How well do first-principles methods describe Cs3PuO4(OH)2·3H2O (C2/c)?

Volume. In the lab it is 13.76 Å³/atom (293 K, diffraction). Calculations give 13.72 Å³/atom with r2SCAN, 13.21 Å³/atom with r²SCAN+rVV10 and 13.71 Å³/atom with r²SCAN+U.